Simulation summary

When VSe4 (P4/mcc) is calculated with HSEsol, the calculated VBM–CBM gap is 0.0 eV.

We ran M05-2X on BaZrN2 (I-42d) and found that its calculated VBM–CBM gap is 5.7 eV. In experiments on BaZrN2 (P4/nmm), the band gap is 1.97 eV (polycrystal, optical absorption edge).